DFT results

formula & space group & system & expt. & functional & remark & result \\
\hline
H$_{2}$Pb$_{2}$SOI$_{2}$ & No. 8 & - & - & optPBE-vdW & - & cell volume per atom 26.4 Å³/atom \\
Cu$_{2}$Ti & No. 227 & - & - & LDA & doubtful: differences from other cells or methods may come from unequal k-meshes, smearings or other settings & largest local magnetic moment (spin contribution) 0.798 Bohr magnetons \\
beta-KrF$_{2}$ & No. 136 & - & - & GW (G0W0@r2SCAN) & - & computed energy gap 7.23 eV \\
Ga2O3 & Pbcn & +1% uniaxial strain along [001] & unstrained Ga2O3 (β, C2/m): smallest direct gap = 4.9 eV (ARPES) & r2SCAN+rVV10 & - & computed smallest valence-to-conduction band gap at the same k-point 3.380 eV \\
Mo3Cu & Immm & on the lattice of Mo3Ag & - & r2SCAN+SOC & - & D(E) averaged from about 0.2 eV below to about 0.2 eV above E$_{F}$ 0.794 states/eV per atom; average electron speed at the Fermi level 3.951 10⁵ m/s \\
ZnMg$_{3}$Se$_{4}$ & No. 166 & - & - & LDA & - & computed energy gap 0.64 eV \\
SnHfSe$_{4}$ & No. 164 & periodic 2/2 multilayer & - & r2SCAN+D3(BJ) & - & cell volume per atom 25.8 Å³/atom \\
TeSe$_{3}$O$_{8}$ & No. 40 & - & - & DSH & - & computed energy gap 5.84 eV \\
SnNiLuLi & No. 216 & biaxial ε$_{∥}$ = -1%, (001) plane & - & LDA & - & softest optical mode frequency at q = 0 (negative if unstable) 151.1 cm⁻¹ \\
Pd$_{4}$Se & No. 114 & +3.6% strain along the [001] axis, no transverse cell relaxation & - & OFR2 & - & D(E) averaged from about 0.2 eV below to about 0.2 eV above E$_{F}$ 0.499 states/eV per atom; strain-induced change in total energy 10.40 meV per atom; uniaxial tensile stress (negative in compression) 5.894 GPa \\
Mg2Si & Fm-3m & at 1.5 GPa & Mg2Si (Fm-3m) at ambient pressure: volume = 21.34 Å³/atom (diffraction) & SG4 & - & cell volume per atom 20.5 Å³/atom \\
AgAlO2 & P63/mmc & - & AgAlO2 (orthorhombic β, Pna21): band gap = 2.95 eV & AM05 & - & computed energy gap 1.50 eV \\